Simulation summary

NbSe₂Br₂ [C2/m] / vdW-DF-cx / volume: 25.2 Å³ per atom [experiment: volume 25.58 Å³/atom (293 K, diffraction)]
Sn₂SeS [Pmn2₁] / a calculation of effective masses (r²SCAN on HSE06+D3's structure, without spin-orbit coupling) / hole effective mass in the lightest direction: 0.11 mₑ / effective hole mass mh* along the direction of largest mass: 4.00 mₑ / energy separation between the highest and second-highest valence bands at the VBM k-point: 0.58 eV / minimum energy separation to the next conduction band for states near the CBM: 0.56 eV / minimum splitting between the top two valence bands near the VBM: 0.17 eV